According to DFT-PBE, rhombohedral Hf2ZrSiO8 (R3m) has an average volume per atom of 10.4 Å³/atom. At the DFT-PBEsol level, tetragonal AlTaO4 (P-4m2) (external pressure of 4.5 GPa) shows a calculated band gap E_g of 3.05 eV. At the DFT-PBE level, tetragonal Ca4PBiO (I4mm) shows an E_form of -1.60 eV atom⁻¹. At the GW (G₀W₀@PBE) level, Ge4SSe3 (Pm) shows a calculated band gap E_g of 1.05 eV. Measurements on GeS0.25Se0.75 (alloy, Pnma) find a band gap of 1.27 eV (nanostructure, diffuse reflectance). According to PBE+D3(BJ), Nb2WMoS8 (P3m1) (remark: doubtful) has a near-Fermi-level density of states (DOS, window half-width ≈ 0.4 eV) of 0.350 states/eV per atom. According to r2SCAN+D3(BJ), tetragonal Na5PF2 (P4/mmm) (external pressure of 3 GPa) has an average volume per atom of 17.3 Å³/atom. According to DFT-PBE, In6PtGe2O9 (Fm-3m) (+0.5% biaxial strain in the (001) plane) has a ρ of 7.259 g/cc, an avg. NN distance r_NN of 2.056 Å, a distance from oxygen to the closest atom in its first coordination shell of 1.782 Å, a distance from O to its farthest first-shell neighbor of 2.652 Å and a strain along the (001) plane normal of -0.577 %. At the DFT-PBEsol level, tetragonal GeSiO4 (I-4) shows an average volume per atom of 15.5 Å³/atom. According to DFT (LDA), CsCl-type CoSi (remark: doubtful) has a net spin moment of 0.14 μB per atom. At the DFT (r2SCAN) level, C2Si3 (Imm2) shows an E_form of 0.32 eV atom⁻¹. According to DFT-PBE, YLuTa2O8 (C2) (+2.4% biaxial strain in the (001) plane) has a calculated E_g^dir of 4.275 eV. At the DFT-PBEsol level, tetragonal Fe2CoNi (P4/mmm) (-2% isotropic strain within the (001) plane) shows a near-Fermi-level density of states (DOS, window half-width ≈ 0.2 eV) of 1.235 states/eV per atom, a mean Fermi velocity ⟨v_F⟩ of 2.322 10⁵ m/s, a spin polarization near the Fermi level of -75.08 %, a maximum local spin moment of 2.681 Bohr magnetons, an E(ε) − E(0) of 2.896 meV atom⁻¹ and an average in-plane normal stress (+ tensile, − compressive) of -1.647 GPa.